Computed values

With BEEF-vdW, we obtain for a neutral Zn-site vacancy (V_Zn) (site 2 of 3) in ZnO [R3m] (24-atom cell, O-rich growth conditions) (remark: doubtful: it includes the strain energy of another functional's geometry) a defect formation energy of 2.33 eV.

Calculations on TlAgMnSnBr6 [R3] with DFT-r2SCAN yield a direction-averaged hole mass mh (harmonic mean) of 0.783 mₑ and a maximum local spin moment of 4.499 μB.

Calculations on Au3In5Sb [Imm2] with DFT-PBEsol yield a mean density of states in a window of roughly ±0.2 eV centred on EF of 0.318 states/eV per atom.

With DFT-r2SCAN, we obtain for TeO3 (10-10) [R-3c] (slab thickness = 7.2 Å) a calculated bandgap energy of 1.28 eV. As measured, bulk TeO3 (R-3c) has an optical gap of 3.1 eV (at an unstated temperature, by diffuse reflectance).

With PET-OMat-S (machine-learned potential), we obtain for CoWP2 [P63/mmc] an atomic volume of 13.2 Å³/atom.

Calculations on a neutral N interstitial defect (N_i) in RuPtO4 [P2_1/c] (pure-element reservoirs, 24-atom supercell) with MACE-MPA-0 (machine-learned potential) yield a defect formation energy of 3.19 eV.

Calculations on a neutral Hg-site vacancy (V_Hg) (next to 4 Se) in Cd2Hg2SSe3 [Pm] (pure-element reservoirs, 32-atom supercell) with PET-OMAD-S (machine-learned potential) yield a defect formation energy of 2.16 eV.

With DFT-PBEsol, we obtain for the (110) surface of MgZrPtAg [F-43m] (9.3 Å film) a work function φ of 4.05 eV.

With MS0, we obtain for Hg on the In site (Hg_In) in InGa2BAs4 [R3m] (substitution level 1/4) a mean density of states in a window of roughly ±0.4 eV centred on EF of 0.082 states/eV per atom.

Calculations on Sb on the Pd site (Sb_Pd) in Pd3In [Pm-3m] (substitution level 1/24) with DFT-PBEsol yield a mean density of states in a window of roughly ±0.4 eV centred on EF of 0.478 states/eV per atom.

With DFT-HSE06, we obtain for Lu on the Ag site (Lu_Ag) in L12 Pt3Ag (substitution level 1/8) (remark: doubtful: it includes the strain energy of another functional's geometry) a substitutional energy of -4.52 eV.

Calculations on titanite-type CaGe2O5 [C2/c] with HSE12s yield a calculated largest spacing between adjacent energy levels near the Fermi level of 5.066 eV and a calculated energy gap between occupied and unoccupied states of 5.066 eV.

With WC, we obtain for a neutral C interstitial defect (C_i) in WPt12 [Im-3] (26 atoms per supercell) a mean density of states in a window of roughly ±0.4 eV centred on EF of 0.993 states/eV per atom.

Calculations on Ca2GaAl2 [C2/m] with PET-OMat-S (machine-learned potential) (remark: without LO-TO splitting) yield a highest-frequency Γ mode without LO–TO splitting of 286 cm-1.

With r2SCAN+D3(BJ), we obtain for a sheet of AlAsSiS [P3m1] (3 layers) (remark: doubtful) an ionization potential of 6.00 eV.

With SevenNet-l3i5 (machine-learned potential), we obtain for La2CrO6 (001) [C2/c] (slab thickness = 4.0 Å) a specific surface energy of 0.59 J/m².